Computed values

Q: What does r²SCAN+D3(BJ) give for Mg2Zn2SeTe3 (#6) (remark: doubtful: it includes the strain energy of another functional's geometry)?
A: The ΔEf is -0.8 eV atom⁻¹.

Task: estimate the DFT (r2SCAN) result for TiO2 (P6222) (remark: doubtful: it includes the strain energy of another functional's geometry).
Answer: ΔEf -3.2 eV atom⁻¹
Experimentally, TiO2 (P42/mnm) has a formation enthalpy of -943.9 kJ/mol, or -3.261 eV/atom (298 K, CODATA review of thermochemical data).

Q: What does SevenNet-l3i5 (machine-learned potential) give for Zn6MoWN8 (#6)?
A: The ΔEf is -0.3 eV atom⁻¹.

Q: What does PET-MAD-S 1.6 (machine-learned potential) give for In4Ga2ScAlN8 (#5)?
A: The ΔEf is -0.6 eV atom⁻¹.